DFT results

We ran DFT (PBE) on MnAs2O6 (P-31m) and found that its bulk modulus K is 135 GPa.
We ran PET-OMat-S (machine-learned potential) on Br3 Cu1 P1 Rb4 (P6̄m2, #187) and found that its bulk modulus K is 14 GPa.
We ran PET-MAD-S 1.6 (machine-learned potential) on Ga2 In3 N5 (C2/m, #12) and found that its bulk modulus K is 206 GPa.
We ran SevenNet-l3i5 (machine-learned potential) on Ni1 Pt1 Si4 Zr2 (Pm, #6) and found that its bulk modulus K is 112 GPa.
We ran DFT (r2SCAN) on Ag (Fm3̄m, #225) and found that its bulk modulus K is 104 GPa. When it is measured, the bulk modulus is 100 GPa (fcc).
When Co4 Mo1 Nb1 (F4̄3m, #216) is calculated with MACE-MPA-0 (machine-learned potential), the bulk modulus K is 212 GPa.
When InAu2Sb3 (P3m1) is calculated with PET-OMAD-S (machine-learned potential), the bulk modulus K is 56 GPa.
We ran GFN1-xTB (tight binding) on wurtzite BeTe and found that its bulk modulus K is 88 GPa. In the lab, BeTe (F-43m) shows a bulk modulus of 66.8 GPa.
We ran EAM (force field) on Ta1 Zr1 (P3̄m1, #164) (remark: doubtful: it relaxed to a cell whose proportions differ from the given one's by over 8%) and found that its bulk modulus K is 111 GPa.
We ran DFT (PBEsol) on Mg1 Se2 Zn1 (P3m1, #156) and found that its bulk modulus K is 55 GPa.
When Cd1 S6 Zn5 (P3m1, #156) is calculated with DFT (r2SCAN), the bulk modulus K is 74 GPa.
We ran MACE-MPA-0 (machine-learned potential) on Ni3Cu3Sn2 (Pmm2) and found that its bulk modulus K is 133 GPa.
We ran DFT (r2SCAN) on half-Heusler YPtBi and found that its bulk modulus K is 97 GPa.
We ran MACE-MPA-0 (machine-learned potential) on La1 Na1 O6 Zr2 (P4/mmm, #123) and found that its bulk modulus K is 166 GPa.
When InAlSb2 (P-4m2) is calculated with PET-MAD-S 1.6 (machine-learned potential), the bulk modulus K is 46 GPa.
We ran r2SCAN+D3(BJ)-ATM on Al2 In1 N1 P2 (P3m1, #156) (remark: doubtful: the cell is unstable against strain in DFT) and found that its bulk modulus K is 98 GPa.
When wurtzite AlN is calculated with DFT (LDA), the bulk modulus K is 205 GPa. Experimentally, it has a bulk modulus of 207.9 GPa (wurtzite).
We ran DFT (PBE) on beta-Co and found that its bulk modulus K is 215 GPa. Experiment gives Co (Fm-3m) a bulk modulus of 182 GPa (300 K).
When Ge5 Ta3 (Pmmm, #47) is calculated with PET-OMat-S (machine-learned potential), the bulk modulus K is 138 GPa.
We ran PET-OMat-S (machine-learned potential) on InSbNAs (P3m1) and found that its bulk modulus K is 60 GPa.
When fcc Ni is calculated with DFT (PBE), the bulk modulus K is 196 GPa. Experimentally, Ni (Fm-3m) has a bulk modulus of 186 GPa (isothermal).
We ran MACE-MPA-0 (machine-learned potential) on Ga1 N6 Sc5 (P3̄m1, #164) and found that its bulk modulus K is 199 GPa.
When Ga2 In1 Lu1 O6 (P3̄m1, #164) is calculated with MACE-MPA-0 (machine-learned potential), the bulk modulus K is 167 GPa.
We ran SevenNet-0 (machine-learned potential) on Pt1 Ru1 Sr1 (Imma, #74) and found that its bulk modulus K is 133 GPa.
We ran DFT (r2SCAN) on In3P2As (Imm2) and found that its bulk modulus K is 65 GPa.
We ran PET-MAD-S 1.6 (machine-learned potential) on Se3 Te1 Zn4 (Pmm2, #25) and found that its bulk modulus K is 56 GPa.
When N5 Nb2 Zr3 (R3̄m, #166) is calculated with PET-OMAD-S (machine-learned potential), the bulk modulus K is 259 GPa.
When wurtzite ZnSe (P63mc) is calculated with DFT (PBE), the bulk modulus K is 57 GPa. In experiments on ZnSe (F-43m), the bulk modulus is 62.4 GPa.
We ran PET-MAD-S 1.6 (machine-learned potential) on S (Pm3̄m, #221) and found that its bulk modulus K is 81 GPa. When S (orthorhombic, Fddd) is measured, the bulk modulus is 7.7 GPa.
When WTe2 (R3m) is calculated with DFT (LDA), the bulk modulus K is 53 GPa.
We ran DFT (PBEsol) on Hf1 K1 La1 O4 (P4/nmm, #129) and found that its bulk modulus K is 94 GPa.
When CuScO2 (P63/mmc) (on the lattice of CuGaO2) is calculated with MACE-MPA-0 (machine-learned potential), the bulk modulus K is 218 GPa.